First-principles data

trigonal CuIO<sub>6</sub>Sr (space group P312), +0.75% strain applied along the [1-100] axis; PBEsol; V/N: 13.6 A^3/atom
trigonal Cr<sub>2</sub>O (space group P-3m1); PBEsol (remark: not the ground state; doubtful); V/N: 9.2 A^3/atom
cubic stannic sulfide (space group Fd-3m); LDA; V/N: 22.5 A^3/atom
orthorhombic Al<sub>3</sub>AsSb<sub>2</sub> (space group Imm2); PET-MAD-S 1.6 (machine-learned potential); V/N: 27.2 A^3/atom
orthorhombic Au<sub>2</sub>Sn (space group Cmc2<sub>1</sub>); PBEsol; V/N: 20.2 A^3/atom
orthorhombic As<sub>2</sub>BaCu<sub>4</sub> (space group Cmmm); r²SCAN; V/N: 18.5 A^3/atom [measured: As2BaCu4 (R-3m): volume = 18.09 Å³/atom (diffraction)]
rhombohedral BaBrPSr (space group R3m); PET-OMAD-S (machine-learned potential); V/N: 33.4 A^3/atom
WCo3Al2 (space group P4/mmm), -0.75% biaxial strain in the (001) plane; AM05; V/N: 11.5 A^3/atom
tetragonal MoTa<sub>3</sub>W<sub>4</sub> (space group P4/mmm); PBEsol; V/N: 16.3 A^3/atom
InAlBi2 (space group Pmmn); PBEsol; V/N: 27.1 A^3/atom
tetragonal NTaZr (space group P4/nmm); r²SCAN; V/N: 14.8 A^3/atom
rhombohedral Ba<sub>4</sub>HIN<sub>2</sub> (space group R-3m), +1.5% strain applied along the [0001] axis; PBEsol; V/N: 26.9 A^3/atom
Sc3Zr2TiCo6 (space group Cmmm), +2.4% biaxial strain in the (001) plane; r²SCAN (remark: doubtful); V/N: 16.1 A^3/atom
trigonal Mo<sub>2</sub>PtS<sub>3</sub>Se<sub>3</sub> (space group P3m1); rVV10; V/N: 20.4 A^3/atom
CaYPS (space group R3m); PET-OMAD-S (machine-learned potential); V/N: 22.5 A^3/atom
Ge3Si6C (space group Cm); AM05; V/N: 18.8 A^3/atom
Na2AcLuTe4 (space group P2/m); PBEsol; V/N: 32.8 A^3/atom
rhombohedral HgSeTeZn (space group R3m); mBEEF; V/N: 29.0 A^3/atom
Ag3H2F (space group I4/mmm); SevenNet-0 (machine-learned potential); V/N: 12.8 A^3/atom
cubic As<sub>3</sub>B<sub>4</sub>N (space group P-43m); r²SCAN; V/N: 11.5 A^3/atom
CuTaN2 (space group P4/mmm); PET-OMat-S (machine-learned potential); V/N: 10.2 A^3/atom [measured: CuTaN2 (R-3m): volume = 12.38 Å³/atom (293 K, diffraction)]
hexagonal platinum monoboride (space group P6<sub>3</sub>/mmc); vdW-DF3-opt1; V/N: 10.9 A^3/atom [measured: volume = 9.91 Å³/atom (diffraction)]
rhombohedral Al<sub>2</sub>As<sub>3</sub>In<sub>3</sub>P<sub>2</sub> (space group R3m); GFN1-xTB (tight binding); V/N: 24.3 A^3/atom
tetragonal GaLi<sub>2</sub>Te<sub>4</sub>Tl (space group I-4); r²SCAN; V/N: 32.3 A^3/atom
tetragonal NiPt<sub>2</sub> (space group I4/mmm); HSE06; V/N: 14.1 A^3/atom
trigonal As<sub>2</sub>Sn<sub>2</sub>Te<sub>5</sub> (space group P-3m1), under biaxial strain of -1% in the (0001) plane; r2SCAN+rVV10; V/N: 29.5 A^3/atom
monoclinic Al<sub>2</sub>Au<sub>3</sub>Mg<sub>4</sub>Pd (space group C2); PBEsol; V/N: 18.2 A^3/atom
rhombohedral CaNi<sub>3</sub> (space group R-3m); HSE06 (remark: doubtful: the cells may be in different spin or electronic states, so their differences needn't come from the stated change); V/N: 16.5 A^3/atom
trigonal HgMgSe<sub>3</sub>Zn (space group P3m1), under biaxial strain of -1% in the (11-20) plane; PBEsol; V/N: 25.4 A^3/atom
triclinic AuCl<sub>6</sub>Hf (space group P-1); r2SCAN+D3(BJ); V/N: 24.9 A^3/atom
monoclinic AsGaIn<sub>3</sub>NP<sub>2</sub> (space group Pm); GFN1-xTB (tight binding); V/N: 22.7 A^3/atom
orthorhombic Rh<sub>5</sub>Ti (space group Cmmm), at p = 5 GPa; PET-MAD-S 1.6 (machine-learned potential); V/N: 13.7 A^3/atom